Computed values

Calculations on SnCN2 (No. 194) with r2SCAN meta-GGA yield a volume per atom of 16.4 Å^3/atom.

Calculations on ZrNi2Si2 (No. 139) (+0.75% uniaxial strain along [001]) with MS1 yield a volume per atom of 13.5 Å^3/atom. Experimentally, unstrained ZrNi2Si2 (I4/mmm) has a volume of 13.61 Å³/atom (diffraction).